With MS2, we obtain for SrGe2 (P-3m1) a cell volume per atom of 25 Å³/atom. Experimentally, it has a volume of 25.11 Å³/atom (diffraction).
Calculations on wolframite InNbO<sub>4</sub> with vdW-DF2 yield a cell volume per atom of 13 Å³/atom. Experimentally, InNbO4 (P2/c) has a volume of 11.96 Å³/atom (diffraction).
Calculations on graphite (C) (P63/mmc) with DFT-r2SCAN yield a cell volume per atom of 9 Å³/atom. As measured, it has a volume of 8.82 Å³/atom (diffraction).
Calculations on ZnCr2O4 (Fd-3m) with DFT-PBEsol yield a cell volume per atom of 10 Å³/atom. Experimentally, ZnCr2O4 (Fd-3m) has a volume of 10.32 Å³/atom (298 K, diffraction).
With HSE06+D3, we obtain for beta-brass (CuZn) (Pm-3m) a cell volume per atom of 12 Å³/atom. Measurements on it find a volume of 12.77 Å³/atom (diffraction).
Calculations on K2ZnSn2Se6 (P4/ncc) with MS2 yield a cell volume per atom of 31 Å³/atom. In experiments on it, the volume is 29.55 Å³/atom (293 K, diffraction).
With optB86b-vdW, we obtain for Nd3Ni13B2 (P6/mmm) a cell volume per atom of 13 Å³/atom. Measurements on it find a volume of 13.14 Å³/atom (diffraction).
Calculations on TaMn<sub>2</sub> Laves phase with r2SCAN+D3 yield a cell volume per atom of 14 Å³/atom. In experiments on it, the volume is 13.26 Å³/atom (diffraction).
With vdW-DF2, we obtain for KBiSe2 (R-3m) a cell volume per atom of 33 Å³/atom. Experiment gives it a volume of 30.22 Å³/atom (298 K, diffraction).
Calculations on O'3-NaNiO<sub>2</sub> (C2/m) with DFT-r2SCAN yield a cell volume per atom of 10 Å³/atom. As measured, it has a volume of 9.98 Å³/atom (diffraction).
With HSEsol, we obtain for C15 CaAl<sub>2</sub> (Fd-3m) a cell volume per atom of 21 Å³/atom. In the lab, it shows a volume of 21.49 Å³/atom (diffraction).
Calculations on KOH (P21/c) with vdW-DF3-opt2 yield a cell volume per atom of 13 Å³/atom. Experimentally, KOH (P21/c) has a volume of 14.04 Å³/atom (diffraction).
With rev-vdW-DF2, we obtain for Ag<sub>8</sub>SnSe<sub>6</sub> (Pmn2<sub>1</sub>) (remark: it relaxed far from the starting structure) a cell volume per atom of 23 Å³/atom. Experiment gives Ag8SnSe6 (Pmn21) a volume of 22.80 Å³/atom (diffraction).
With DFT-PBE, we obtain for Zn<sub>2</sub>P<sub>2</sub>S<sub>6</sub> (C2/m) a cell volume per atom of 23 Å³/atom.
Calculations on CuSe3Br (Pmna) with PBE0 yield a cell volume per atom of 27 Å³/atom. As measured, it has a volume of 24.80 Å³/atom (diffraction).
Calculations on ZrCl<sub>3</sub> (P6<sub>3</sub>/mcm) with rev-vdW-DF2 yield a cell volume per atom of 26 Å³/atom. In experiments on ZrCl3 (C2/m), the volume is 40.84 Å³/atom (diffraction).
With vdW-DF3-opt2, we obtain for CrF<sub>2</sub> (P2<sub>1</sub>/c) a cell volume per atom of 13 Å³/atom. Measurements on CrF2 (P21/c) find a volume of 12.96 Å³/atom (diffraction).
With DFT-r2SCAN, we obtain for Ca(OH)<sub>2</sub> (P-3m1) a cell volume per atom of 11 Å³/atom. Experiment gives Ca(OH)2 (P-3m1) a volume of 10.96 Å³/atom (298 K, diffraction).
With PBE+D3, we obtain for bixbyite-type Tm<sub>2</sub>S<sub>3</sub> a cell volume per atom of 24 Å³/atom. Experiment gives it a volume of 24.35 Å³/atom (diffraction).
Calculations on rock-salt SrO (Fm-3m) with DFT-r2SCAN yield a cell volume per atom of 17 Å³/atom. Experiment gives it a volume of 17.18 Å³/atom (diffraction).
With optB88-vdW, we obtain for Ba<sub>5</sub>(BO<sub>3</sub>)<sub>3</sub>F (Pnma) a cell volume per atom of 16 Å³/atom. In the lab, it shows a volume of 16.12 Å³/atom (293 K, diffraction).
With vdW-DF-cx, we obtain for D024 ZrPd<sub>3</sub> a cell volume per atom of 16 Å³/atom. As measured, ZrPd3 (P63/mmc) has a volume of 15.74 Å³/atom (diffraction).
Calculations on 1T-TiS<sub>2</sub> with r2SCAN0 yield a cell volume per atom of 20 Å³/atom. Experiment gives it a volume of 18.96 Å³/atom (diffraction).
With RPBE, we obtain for Ru<sub>2</sub>Ge<sub>3</sub> (P-4c2) a cell volume per atom of 16 Å³/atom. In the lab, it shows a volume of 14.76 Å³/atom (diffraction).
Calculations on BaAg<sub>2</sub>SnS<sub>4</sub> (I222) with optB88-vdW yield a cell volume per atom of 25 Å³/atom. As measured, it has a volume of 24.78 Å³/atom (diffraction).
Calculations on Na<sub>2</sub>CdSnS<sub>4</sub> (C2) with revPBE yield a cell volume per atom of 29 Å³/atom.
Calculations on Lu<sub>5</sub>In<sub>3</sub> (P6<sub>3</sub>/mcm) with PET-OMat (a learned potential that was trained on PBE), at its own relaxed structure and not DFT's yield a cell volume per atom of 27 Å³/atom.
Calculations on CrB-type ZrNi with DFT-PBEsol yield a cell volume per atom of 16 Å³/atom. In the lab, it shows a volume of 16.65 Å³/atom (diffraction).
Calculations on Dy4GaSbS9 (Aea2) with r2SCAN+D4 yield a cell volume per atom of 22 Å³/atom. As measured, Dy4GaSbS9 (Aea2) has a volume of 21.73 Å³/atom (293 K, diffraction).
Calculations on Zr<sub>5</sub>Sn<sub>3</sub> (P6<sub>3</sub>/mcm) with r2SCAN+rVV10 yield a cell volume per atom of 23 Å³/atom.
Calculations on YNiGe<sub>3</sub> (Cmmm) with r2SCAN+D3 yield a cell volume per atom of 18 Å³/atom.
Calculations on β-Bi<sub>2</sub>Mo<sub>2</sub>O<sub>9</sub> with vdW-DF-cx yield a cell volume per atom of 15 Å³/atom. In experiments on it, the volume is 14.81 Å³/atom (diffraction).